## AgGaSSe (I212121), Sb substituting for Se, 25% Sb
DFT-HSE06 results
computed widest gap near the Fermi level: 0.898 eV
computed gap between filled and empty levels: 0.000 eV
measured: AgGaSSe (alloy, I-42d): band gap 2.33 eV (nanostructure, UV-vis absorption edge extrapolation)

## Ga$_{4}$AlAsSb$_{4}$ (Cm), Sb$_{Ga}^{×}$ defect (site 2 of 4), 30-atom host supercell
DFT-r2SCAN results
computed widest gap near the Fermi level: 0.298 eV

## LiLa$_{2}$RuO$_{6}$ (P2$_{1}$/c), H$_{i}^{×}$ defect, 40-atom host supercell
DFT-HSE06 results
remark: not the ground state; doubtful
computed widest gap near the Fermi level: 1.132 eV

## ScGa$_{3}$Al$_{2}$N$_{6}$ (P$\bar{4}$m2)
DFT-HSE06 results
computed widest gap near the Fermi level: 3.646 eV
computed gap between filled and empty levels: 3.646 eV

## Mg$_{2}$ZnO$_{3}$ (P4$_{2}$/mmc)
SCAN0 results
computed widest gap near the Fermi level: 4.576 eV
computed gap between filled and empty levels: 4.576 eV

## In$_{2}$GaAl$_{3}$N$_{6}$ (R3)
DFT (LDA) results
computed widest gap near the Fermi level: 1.563 eV
computed gap between filled and empty levels: 1.563 eV

## Cd6S2Se3Te (P31m), neutral S-on-Se antisite, 36-atom cell
DSH results
computed widest gap near the Fermi level: 2.237 eV
computed gap between filled and empty levels: 2.237 eV

## SrAl$_{4}$O$_{7}$ (C2/c), Se$_{O}$ defect (site 4 of 4), sublattice concentration 1/14
DFT-HSE06 results
computed widest gap near the Fermi level: 4.626 eV
computed gap between filled and empty levels: 4.626 eV
measured: SrAl4O7 (C2/c): optical gap 5.11 eV (powder, doped with 15% Dy3+, combustion synthesis, UV absorption)